First-principles data

KBaSF [P4/nmm]
functional: r2SCAN+D4
remark: without LO-TO splitting
highest phonon wavenumber at q = 0 (without LO–TO splitting): 304 cm^-1

ScTiS [P4/nmm]
functional: r²SCAN
volumetric mass density: 3.811 g/cc
average nearest-neighbor distance ⟨dNN⟩: 2.529 Å
lattice constant a: 3.605 Å
c-axis length: 8.376 Å
average first-shell bond length around the Ti site: 2.500 Å

Bi2S2Se [R3m]
functional: rev-vdW-DF2
E_form: -0.45 eV atom⁻¹

Sn2SiC [P3m1], +1% uniaxial strain parallel to [0001]
functional: HSE
lowest zone-center optical phonon frequency (negative if imaginary): 63.12 cm^-1

MgCd2AsClI2 [Pm]
functional: r2SCAN+SOC
E_form: -0.91 eV atom⁻¹

CuPt4 [I4/m]
functional: GGA-PBEsol
E_form: -0.07 eV atom⁻¹

Ba3SrNb2O9 [P-3m1], +3% uniaxial strain along [11-20]
functional: GW (G0W0@HSE06)
calculated Eg: 4.86 eV

rhombohedral potassium niobium oxide [R3m], (10-10)-plane biaxial strain: +0.5%
functional: vdW-DF
mean atomic volume: 13.9 Å^3/atom
expt.: unstrained KNbO3 (P4mm): volume = 12.98 Å³/atom (diffraction)

BaSrCa2Zn2Te6 [Amm2]
functional: PET-OMAD-S (machine-learned potential)
highest phonon frequency at q = 0 for the cell used in the calculation: 203.6 cm^-1
enthalpy of mixing ΔH_mix from the Cmcm end members BaCaZnTe3 and SrCaZnTe3: 1.845 meV/atom

Ca2PI [R-3m]
functional: GGA-PBEsol
E_form: -1.52 eV atom⁻¹

Ta8In [I4/mmm], lattice fixed to that of Ta8Al
functional: r²SCAN
D(E) averaged from about 0.2 eV below to about 0.2 eV above EF: 0.898 states/eV per atom

Al2Hf2O7 [C2/m]
functional: GGA-PBEsol
hole effective mass (harmonic mean over directions): 1.651 m₀

Ti4WCo3 [P4/mmm]
functional: EAM (force field)
lowest zone-center optical phonon frequency (negative if imaginary): 82.19 cm^-1

BaMoBiO6 [P312], lattice fixed to that of BaMoSbO6
functional: SevenNet-l3i5 (machine-learned potential)
remark: without LO-TO splitting
highest phonon wavenumber at q = 0 (without LO–TO splitting): 706 cm^-1

In2B4N3P3 [C222]
functional: HSE
D(E) averaged from about 0.4 eV below to about 0.4 eV above EF: 0.068 states/eV per atom

WMoRh2 [Pmmm]
functional: r²SCAN
E_form: -0.17 eV atom⁻¹

MgZn4O5 [I4/mmm], (100)-plane biaxial strain: +1.5%
functional: r²SCAN
remark: doubtful: two programs disagree under PBEsol
calculated Eg: 1.74 eV
expt.: Zn0.8Mg0.2O (alloy, wurtzite, P63mc): optical gap = 3.75 eV (film, 300 K, nominal composition, Mg fraction 0.1725 by EDX, Tauc plot of absorption)

Pt4S5Se3 [Pm]
functional: HSE06+D3(BJ)
remark: doubtful: it relaxed to a cell whose proportions differ from the given one's by over 8%
calculated Eg: 0.12 eV

CdSnO3 (cadmium metastannate) [C2/m]
functional: rVV10
incompressibility: 91 GPa
expt.: CdSnO3 (phase not stated): bulk modulus = 185 GPa

1T-zirconium(IV) telluride, +4.5% strain along the [1-100] axis, no transverse cell relaxation
functional: LDA
lowest zone-center optical phonon frequency (negative if imaginary): 101.0 cm^-1

AlTaO4 (aluminium tantalate) [Cmmm]
functional: GGA-PBEsol
θD from the mean sound velocity: 628.1 K

Na6AsPS8 [Pm]
functional: HSE
calculated Eg: 3.44 eV

Cs2RuBr2Cl4 [I4/mmm]
functional: vdW-DF2
total magnetic moment per atom: 0.22 μB per atom

Na2CaCl4 [C2/m]
functional: DD-RSH-CAM
calculated Eg: 8.83 eV